{"formula": "CoPtSn4", "sg": "P4/mmm, No. 123", "xc": "GGA-PBEsol", "remark": "without LO-TO splitting", "highest zone-center phonon [cm-1]": 187}
{"formula": "TiCoSi4", "sg": "Amm2, No. 38", "xc": "PET-OMat-S (machine-learned potential)", "remark": "without LO-TO splitting", "highest zone-center phonon [cm-1]": 419}
{"formula": "zinc-blende GaAs", "sg": "F-43m", "case": "+2% uniaxial strain along [110]", "xc": "GFN1-xTB (tight binding)", "remark": "without LO-TO splitting", "highest zone-center phonon [cm-1]": 214, "measured": "unstrained GaAs (F-43m): highest zone-centre phonon = 269.1 cm⁻¹ (polycrystal, 295 K, micro-Raman)"}
{"formula": "Ca2OBr2", "sg": "Cmmm, No. 65", "xc": "SevenNet-0 (machine-learned potential)", "remark": "without LO-TO splitting", "highest zone-center phonon [cm-1]": 399}
{"formula": "LiInS2", "sg": "P3m1, No. 156", "xc": "PET-MAD-S 1.6 (machine-learned potential)", "remark": "without LO-TO splitting", "highest zone-center phonon [cm-1]": 410, "measured": "LiInS2 (Pna21): highest zone-centre phonon = 400.4 cm⁻¹ (single crystal, polarized infrared reflectivity fit)"}
{"formula": "Co2ZrSi2", "sg": "I4/mmm", "case": "-0.75% uniaxial strain along [110]", "xc": "GGA-PBEsol", "remark": "without LO-TO splitting", "highest zone-center phonon [cm-1]": 515}
{"formula": "ZnCl2", "sg": "R-3m", "case": "on the lattice of NiCl2", "xc": "LDA", "remark": "without LO-TO splitting", "highest zone-center phonon [cm-1]": 292}
{"formula": "InBPSb", "sg": "Pmm2, No. 25", "xc": "PET-OMAD-S (machine-learned potential)", "remark": "without LO-TO splitting", "highest zone-center phonon [cm-1]": 771}
{"formula": "CuCrS2", "sg": "R3m, No. 160", "xc": "PET-OMat-S (machine-learned potential)", "remark": "without LO-TO splitting", "highest zone-center phonon [cm-1]": 395}
{"formula": "α-NiS", "case": "-1.2% (11-20) biaxial strain", "xc": "GGA-PBEsol", "remark": "without LO-TO splitting", "highest zone-center phonon [cm-1]": 296, "measured": "unstrained NiS (R3m): highest zone-centre phonon = 370 cm⁻¹ (Raman)"}
{"formula": "CrOCl", "case": "free-standing 2D crystal", "xc": "GGA-PBEsol", "remark": "without LO-TO splitting", "highest zone-center phonon [cm-1]": 605}
{"formula": "In6SbAs2P3", "sg": "P31m, No. 157", "case": "-2% (0001) biaxial strain", "xc": "GGA-PBE", "remark": "without LO-TO splitting", "highest zone-center phonon [cm-1]": 310}